When Ag2TeCl6 (R-3) is calculated with HSE06+D3(BJ), the calculated Eg (direct) is 3.496 eV.
When the (11-20) surface of NaScS2 (R-3m) (5.6 Å film) is calculated with HISS, the calculated Eg (direct) is 2.910 eV.
When rhombohedral LaTlSeTe (R3m) is calculated with HSE06, the calculated Eg (direct) is 2.651 eV and the direction-averaged hole mass mh (harmonic mean) is 0.285 m0.
We ran HSE06 on a (010) film of Cs2Se (about 10 Å thick, with Tl for the outermost Cs) and found that its calculated Eg (direct) is 2.735 eV.
We ran HSE06 on the (001) face of orthorhombic Ba5Sb4 (Cmce) (d_slab = 13.5 Å) and found that its calculated Eg (direct) is 1.206 eV.
When the (010) face of monoclinic CaYO2Cl (C2/m) (d_slab = 5.9 Å) is calculated with HSE06, the calculated Eg (direct) is 4.696 eV.
We ran r2SCAN+D3(BJ)-ATM on orthorhombic SbAsTe3 (Pnma) and found that its calculated Eg (direct) is 0.700 eV.
We ran HSE06 on the (10-11) face of trigonal CaZn2Bi2 (P-3m1) (d_slab = 7.0 Å) and found that its calculated Eg (direct) is 0.918 eV.
When the (100) face of orthorhombic ordered InP0.2As0.8 (Imm2) (d_slab = 6.4 Å) is calculated with r2SCAN, the calculated Eg (direct) is 0.954 eV.
When the (311) surface of Li2O (Fm-3m) (9.7 Å film) is calculated with r2SCAN+D3(BJ)-ATM, the calculated Eg (direct) is 3.195 eV.
When an ultrathin sheet of trigonal IrSF (P3m1) (number of layers: 2) is calculated with EV93, the calculated Eg (direct) is 1.598 eV.
We ran HSE06 on the (11-20) face of rhombohedral KLuO2 (R-3m) (d_slab = 5.0 Å) and found that its calculated Eg (direct) is 2.768 eV.
When Mg3S2Se (Immm) is calculated with GW (G0W0@PBEsol), the calculated Eg (direct) is 3.416 eV.
When the (001) face of monoclinic YBiO4 (P2/c) (d_slab = 5.4 Å) is calculated with HISS, the calculated Eg (direct) is 3.865 eV.
When monoclinic YInGaN3 (P21) is calculated with HSE06, the calculated Eg (direct) is 2.808 eV.
We ran HSE12s on orthorhombic Ag2BiSbSe4 (Imma) and found that its calculated Eg (direct) is 1.460 eV.
When the (110) surface of Rb2Ni3S4 (Fmmm) (5.0 Å film) is calculated with HSE06, the calculated Eg (direct) is 0.867 eV.
When the (11-20) surface of Al2BP2As (P3m1) (3.7 Å film) is calculated with HSE06, the calculated Eg (direct) is 2.417 eV.
When the (100) face of orthorhombic RhAsTe (Pca21) (d_slab = 9.2 Å) is calculated with GW (G0W0@r2SCAN) (remark: doubtful), the calculated Eg (direct) is 0.745 eV.
When the (010) face of monoclinic Cu2SiTe3 (Cc) (d_slab = 12.5 Å) is calculated with HSE06, the calculated Eg (direct) is 0.881 eV.
We ran HISS on the (010) surface of In5AsSb4 (Imm2) (11.4 Å film) and found that its calculated Eg (direct) is 1.255 eV.
When the (010) surface of Ga3Al3Sb2PAs3 (Cm) (12.3 Å film) is calculated with PBEsol+D3, the calculated Eg (direct) is 1.118 eV.
We ran HSE06 on delafossite silver indium oxide and found that its calculated Eg (direct) is 2.523 eV. When AgInO2 (R-3m) is measured, the smallest direct gap is 3.0 eV (3-layer polytype, powder, diffuse reflectance).
When orthorhombic SrSnS2 (Pmn21) is calculated with WC, the calculated Eg (direct) is 0.631 eV.